Computed values

formula & space group & method & remark & ΔH$_f$ [eV atom⁻¹] & observed \\
\hline
RhCo & Pm-3m & DFT (PBEsol) & doubtful: it includes the strain energy of another functional's geometry & 0.22 & - \\
MnPb & P2$_1$3, cubic & DFT (PBE) & not the ground state & 0.48 & - \\
ordered InSb$_{0.875}$As$_{0.125}$ & R3, rhombohedral & PET-OMat-S (machine-learned potential) & - & -0.04 & - \\
ordered As$_{0.5}$Sb$_{0.5}$Ta$_{0.25}$Nb$_{0.75}$Ge & I4mm, tetragonal & WC & - & -0.36 & - \\
PbS$_2$Zn & P-6m2, hexagonal & r²SCAN+rVV10+SOC & - & -0.56 & - \\
LiNbO$_3$ & C2/m, monoclinic & LAK & doubtful: it includes the strain energy of another functional's geometry & -2.68 & LiNbO3 (rhombohedral, R3c): formation enthalpy = -1342 kJ/mol (powder, 298 K, oxide melt solution calorimetry with thermochemical cycle) \\
BiSbTe$_4$ & P-6m2, hexagonal & DFT (PBEsol) & - & 0.05 & - \\
Al$_2$CPTi$_4$ & P-3m1, trigonal & DFT (PBEsol) & - & -0.71 & - \\